First-principles data

Hf₂Co (space group I4/mcm)
functional: r2SCAN meta-GGA
mean atomic volume: 17.9 Å3/atom

Ca₂SnS₄ (space group Pnma)
functional: G₀W₀@r2SCAN (with r2SCAN's spin-orbit coupling added)
computed minimum direct band gap (G0W0+SOC): 4.16 eV
computed energy difference between the lowest direct and fundamental quasiparticle gaps (G₀W₀ including spin–orbit coupling): 0.00 eV

cubic dititanium carbide
functional: r2SCAN meta-GGA
mean atomic volume: 13.3 Å3/atom

Ti₄Zn₃Al (space group Pmmm)
functional: r2SCAN meta-GGA
ħω_p (minimum over directions): 3.00 eV
free-carrier plasma frequency along the direction where it is highest: 4.68 eV
plasma frequency along the a axis: 3.00 eV
b-axis plasma energy ħω_p: 4.68 eV
plasma frequency along the c axis: 4.35 eV
√⟨v_F²⟩: 4.67 10⁵ m/s

Ge₃Te₂I₂ (space group R3̄m)
functional: r2SCAN+rVV10
net magnetic moment μ: 0.00 μB/atom

BiInTe (space group Pnma), (001) surface
functional: r2SCAN+rVV10
ionisation energy: 5.22 eV

K₄ZrTe₄ (space group P4₂/nmc)
functional: r2SCAN+rVV10
formation energy per atom: -1.22 eV per atom

Na2BSO4F3 (space group P-1), (302) surface
functional: r2SCAN meta-GGA
surface energy γ: 0.26 J/m²

Mg₄HgS₅ (space group I4/m)
functional: r2SCAN meta-GGA
bulk modulus: 79 GPa

α-CoV2O6 (space group C2/m)
functional: r2SCAN+U
mean atomic volume: 11.2 Å3/atom
measured: CoV2O6 (C2): volume 11.12 Å³/atom (diffraction)

CaZnPb (space group P6₃/mmc)
functional: r2SCAN meta-GGA
mass per unit volume: 6.62 g cm⁻³
energy relative to the most stable decomposition products: 45 meV/atom
atomization energy per atom: 2.57 eV per atom
electronic density of states at the Fermi level N(E_F): 0.08 per eV per atom

Tl₂SnF₆ (space group P3̄m1)
functional: r2SCAN+rVV10
mean atomic volume: 16.3 Å3/atom

Hf7SiO16 (space group P1)
functional: r2SCAN meta-GGA
mean atomic volume: 11.2 Å3/atom

TmTe₅ (space group Cmcm)
functional: rev-vdW-DF2
formation energy per atom: -0.50 eV per atom

sulfur (S) (space group P3₂21)
functional: r2SCAN+rVV10
net magnetic moment μ: 0.00 μB/atom

Mg₂CdZnS₄ (space group Pmn2₁)
functional: r2SCAN+rVV10
formation energy per atom: -1.26 eV per atom

AgMgGaTe3 (space group Cc), (13-3) surface
functional: r2SCAN meta-GGA
surface energy γ: 0.30 J/m²

calcium sulfate (CaSO₄) (space group Pnma)
functional: r2SCAN meta-GGA
bulk modulus: 37 GPa
measured: CaSO4 (anhydrite, Cmcm): bulk modulus 56.1 GPa

åkermanite-type Sr₂CoSi₂O₇
functional: r2SCAN+U
formation energy per atom: -3.02 eV per atom

Hf3Ni2Si3 (space group Cmcm)
functional: r2SCAN meta-GGA
mass per unit volume: 10.16 g cm⁻³
energy relative to the most stable decomposition products: -1 meV/atom
atomization energy per atom: 6.20 eV per atom
electronic density of states at the Fermi level N(E_F): 0.40 per eV per atom
measured: density 9.97 g/cm³ (orthorhombic, X-ray density, X-ray diffraction)

(SOF₃)(PF₆) (space group Pnma)
functional: r2SCAN+rVV10
formation energy per atom: -2.27 eV per atom

Zr5HgPb3 (space group P63/mcm), (10-10) surface
functional: r2SCAN meta-GGA
surface energy γ: 1.24 J/m²

TlZnF₃ (space group Pm3̄m)
functional: AFQMC on cohesion (against r2SCAN)
AFQMC correction to E_coh: 0.01 eV per atom

alpha-sodium aluminum hexahydride
functional: r2SCAN meta-GGA
mean atomic volume: 11.2 Å3/atom
measured: volume 10.59 Å³/atom (diffraction)

Fe13Pt3 (space group Pm-3m), (111) surface
functional: r2SCAN meta-GGA
surface energy γ: 2.42 J/m²

Li₂CrO₃ (space group C2/c)
functional: r2SCAN+U
net magnetic moment μ: 0.00 μB/atom

Li₃FeO₃ (space group Pnma)
functional: G₀W₀@HSE06
minimum direct quasiparticle gap within a single spin channel (G_0W_0, HSE06 starting point): 5.65 eV
spin splitting of the conduction band edge (HSE06+G0W0): 0.00 eV
E_g (G0W0/HSE06): 5.65 eV
valence band edge spin splitting (HSE06+G0W0): 0.00 eV

MgAs₂O₆ (space group P3̄1m)
functional: r2SCAN meta-GGA
formation energy per atom: -1.77 eV per atom

TlYSe₂ (space group R3̄m)
functional: r2SCAN+rVV10
formation energy per atom: -1.61 eV per atom

YInS₃ (101) (space group Pnma)
functional: r2SCAN meta-GGA
surface energy γ: 0.64 J/m²

ScI3 (space group R-3)
functional: diffusion Monte Carlo on cohesion (with LDA's fixed nodes)
DMC atomization energy per atom: 3.40 eV per atom
measured: cohesive energy 3.23 eV per atom (heats of formation)

LiCa₃OsO₆ (space group R3̄c)
functional: HSE06 hybrid DFT
computed bandgap: 2.71 eV